Calculated properties

compound & symmetry & method & remark & result & experiment \\
\hline
manganese chromium chloride (Mn2CrCl6) & Pnnm & DFT (r2SCAN) & - & maximum atomic magnetic moment μ_max 4.38 μB; spontaneous magnetization 0.00 T; FM stabilisation energy against the most favourable competing order -41 meV per magnetic atom & - \\
BaCrSiO4 & Pmn21 & r2SCAN+U & the magnetic order is undecided & maximum atomic magnetic moment μ_max 3.10 μB; spontaneous magnetization 0.43 T; FM stabilisation energy against the most favourable competing order -0.2 meV per magnetic atom & - \\
BaSrFe2O5 & C2 & r2SCAN+rVV10 & - & maximum atomic magnetic moment μ_max 3.43 μB; spontaneous magnetization 0.00 T; FM stabilisation energy against the most favourable competing order -349 meV per magnetic atom & - \\
lanthanum oxide (LaO2) & Fm-3m & DFT (PBE) & - & maximum atomic magnetic moment μ_max 0.49 μB; spontaneous magnetization 0.24 T; Fermi-level spin polarization magnitude 100 %; FM stabilisation energy against the most favourable competing order 48 meV per magnetic atom & - \\
ReNi2 & P63/mmc & DFT (r2SCAN) & - & maximum atomic magnetic moment μ_max 0.59 μB; spontaneous magnetization 0.40 T; Fermi-level spin polarization magnitude 14 %; FM stabilisation energy against the most favourable competing order 16 meV per magnetic atom & - \\
actinium chromium molybdenum oxide (Ac2CrMoO6) & P2_1/c & r2SCAN+U & - & maximum atomic magnetic moment μ_max 2.37 μB; spontaneous magnetization 0.00 T; FM stabilisation energy against the most favourable competing order -97 meV per magnetic atom & - \\
potassium manganese chloride (K2MnCl5) & P4/mmm & r2SCANh & - & maximum atomic magnetic moment μ_max 3.68 μB; spontaneous magnetization 0.00 T; FM stabilisation energy against the most favourable competing order -69 meV per magnetic atom & - \\
lanthanum uranium antimonide (La3U2Sb4) & P6_3/mcm & r2SCAN+rVV10 & the magnetic order is undecided & maximum atomic magnetic moment μ_max 3.25 μB; spontaneous magnetization 0.40 T; Fermi-level spin polarization magnitude 65 % & - \\
potassium vanadium selenide (KV5Se8) & C2/m & DFT (PBEsol) & - & maximum atomic magnetic moment μ_max 0.80 μB; spontaneous magnetization 0.00 T; Fermi-level spin polarization magnitude 0.0 % & - \\
MoOF2 & P2/m & r2SCAN+U & - & maximum atomic magnetic moment μ_max 0.97 μB; spontaneous magnetization 0.00 T; FM stabilisation energy against the most favourable competing order -55 meV per magnetic atom & - \\
manganese iron sulfide (MnFe2S4) & Fd-3m & r2SCAN+rVV10 & - & maximum atomic magnetic moment μ_max 3.72 μB; spontaneous magnetization 0.46 T; Fermi-level spin polarization magnitude 35 %; FM stabilisation energy against the most favourable competing order -198 meV per magnetic atom & - \\
EuAu3 intermetallic & Cmcm & DFT (r2SCAN) & - & maximum atomic magnetic moment μ_max 6.76 μB; spontaneous magnetization 0.00 T; Fermi-level spin polarization magnitude 0.0 %; FM stabilisation energy against the most favourable competing order -4 meV per magnetic atom & - \\
PaAl2 & Fd-3m & DFT (r2SCAN) & - & maximum atomic magnetic moment μ_max 0.82 μB; spontaneous magnetization 0.00 T; Fermi-level spin polarization magnitude 0.0 %; FM stabilisation energy against the most favourable competing order -5 meV per magnetic atom & - \\
potassium manganese sulfide (K2MnS6) & R-3 & DFT (r2SCAN) & - & maximum atomic magnetic moment μ_max 2.84 μB; spontaneous magnetization 0.00 T; FM stabilisation energy against the most favourable competing order -67 meV per magnetic atom & - \\
nickel manganese molybdenum oxide (NiMn2MoO6) & R3 & r2SCAN+U & the magnetic order is undecided & maximum atomic magnetic moment μ_max 4.09 μB; spontaneous magnetization 0.85 T; FM stabilisation energy against the most favourable competing order -23 meV per magnetic atom & - \\
hexagonal CsNiF3 & P6_3/mmc & r2SCAN+U+rVV10 & the magnetic order is undecided & maximum atomic magnetic moment μ_max 1.73 μB; spontaneous magnetization 0.27 T; FM stabilisation energy against the most favourable competing order 0.0 meV per magnetic atom & ordered moment = 2.26 μB (for Ni, neutron diffraction); CsNiF3 (phase not stated): saturation moment per atom = 0.12 μB (4.2 K, not the form ordering near 2.7 K) \\
sodium chromium manganese arsenide (Na2CrMnAs2) & Pccm & DFT (r2SCAN) & - & maximum atomic magnetic moment μ_max 3.81 μB; spontaneous magnetization 0.00 T; Fermi-level spin polarization magnitude 0.0 %; FM stabilisation energy against the most favourable competing order -277 meV per magnetic atom & - \\
Eu2(BO3)Br & P-3m1 & DFT (PBE) & - & maximum atomic magnetic moment μ_max 6.78 μB; spontaneous magnetization 1.28 T; Fermi-level spin polarization magnitude 97 %; FM stabilisation energy against the most favourable competing order 1 meV per magnetic atom & - \\
ThCmO2(BO3) & Cm & DFT (r2SCAN) & - & maximum atomic magnetic moment μ_max 6.45 μB; spontaneous magnetization 0.00 T; FM stabilisation energy against the most favourable competing order -6 meV per magnetic atom & - \\
cesium scandium chromium sulfide (CsScCr2S5) & C2/m & DFT (PBE) & - & maximum atomic magnetic moment μ_max 2.67 μB; spontaneous magnetization 0.18 T; FM stabilisation energy against the most favourable competing order -4 meV per magnetic atom & - \\
nickel boride (Ni6B) & Ccce & DFT (r2SCAN) & - & maximum atomic magnetic moment μ_max 0.65 μB; spontaneous magnetization 0.39 T; Fermi-level spin polarization magnitude 62 %; FM stabilisation energy against the most favourable competing order 9.2 meV per magnetic atom & - \\
TaCo3 & P63/mmc & DFT (r2SCAN) & the magnetic order is undecided & maximum atomic magnetic moment μ_max 0.85 μB; Fermi-level spin polarization magnitude 90 % & - \\
Co7Ni intermetallic & R-3m & DFT (r2SCAN) & - & maximum atomic magnetic moment μ_max 1.94 μB; spontaneous magnetization 1.82 T; Fermi-level spin polarization magnitude 62 %; FM stabilisation energy against the most favourable competing order 76 meV per magnetic atom & - \\
lithium iron oxide (Li9Fe5O14) & C2 & r2SCAN+U & - & maximum atomic magnetic moment μ_max 3.97 μB; spontaneous magnetization 0.00 T; FM stabilisation energy against the most favourable competing order -6 meV per magnetic atom & - \\